Calculations on β-OPb (uniaxially strained by +2% along [010]) with hybrid DFT (HSE06) yield a computed band gap E_g of 2.98 eV. When unstrained OPb (massicot, Pbcm) is measured, the band gap is 2.8 eV.

With hybrid DFT (HSE06), we obtain for Cd3S4Zn (P-43m) a computed band gap E_g of 2.34 eV.

With DFT (r2SCAN), we obtain for GaIn2N3Sc9 (P-3m1) (cell parameters taken from Ti9In2GaN3) a computed band gap E_g of 0.00 eV.

Calculations on CaHF (Pmmn) with GW (G0W0@PBE) yield a computed band gap E_g of 5.16 eV.

With hybrid DFT (HSE06), we obtain for S6SeSn4Te (R3m) (+3.6% shear, axes [11-20] and [0001]) a computed band gap E_g of 0.96 eV.

Calculations on CsAuS2O8 (P-1) with hybrid DFT (HSE06) yield a computed band gap E_g of 3.57 eV.

With TASK, we obtain for PbS (I4/mmm) a computed band gap E_g of 1.32 eV. In experiments on PbS (phase not stated), the band gap is 0.41 eV (direct, bulk).

Calculations on Ge2O7Sr3 (I4/mmm) (uniaxially strained by -3% along [110]) with hybrid DFT (HSE06) yield a computed band gap E_g of 3.46 eV.

With GW (G0W0@HSE06), we obtain for CdPb3S4 (P-43m) a computed band gap E_g of 1.65 eV.

Calculations on C4H10Se (P21) with rVV10 yield a computed band gap E_g of 3.30 eV.

Calculations on EuGe2-type BaSi2 (uniaxially strained by -0.8% along [11-20]) with AM05 yield a computed band gap E_g of 0.00 eV. As measured, unstrained BaSi2 (Pnma) has a band gap of 1.3 eV.

Calculations on Sb2O3 (P21/m) with HSE06+D3(BJ) yield a computed band gap E_g of 3.88 eV. In experiments on Sb2O3 (Fd-3m), the optical gap is 4.0 eV (roughly, for indirect transitions, at an unstated temperature, by optical measurements).

Calculations on Cu3Ti2V2 (P3m1) with DFT (PBEsol) yield a computed band gap E_g of 0.00 eV.

Calculations on Fe2Hf3Ni (I4/mmm) (I4/mmm ordered phase, 67% dissimilar pairs) with DFT (r2SCAN) yield a computed band gap E_g of 0.00 eV.

Calculations on C6H3F3 (C2/c) (at 6 GPa) with HSE06+D3(BJ) yield a computed band gap E_g of 5.23 eV.

Calculations on CoCu3Mo4Nb4Ti4 (P-43m) with HISS yield a computed band gap E_g of 0.00 eV.

Calculations on H2La2STe (P-3m1) with DD-RSH-CAM yield a computed band gap E_g of 2.61 eV.

With r²SCAN+rVV10, we obtain for Se2Te2TiZr (P-3m1) a computed band gap E_g of 0.00 eV.

With SOGGA, we obtain for CaS2C2O6H6 (R-3) a computed band gap E_g of 5.01 eV.

With SOGGA, we obtain for CuPd9Sn2 (P4/mmm) (uniaxially strained by -1% along [110]) a computed band gap E_g of 0.00 eV.

With DFT (r2SCAN), we obtain for NiTa3 (Pm-3n) a computed band gap E_g of 0.00 eV.

With B1WC, we obtain for Bi2S4Zn (P-3m1) a computed band gap E_g of 1.10 eV.

Calculations on Fe3Ga4Ru (P4/mmm) with hybrid DFT (HSE06) (remark: doubtful: it relaxed to a cell whose proportions differ from the given one's by over 8%) yield a computed band gap E_g of 0.00 eV.

With GW (G0W0@HSE06), we obtain for Mg3O6Sc2 (R3m) a computed band gap E_g of 5.55 eV.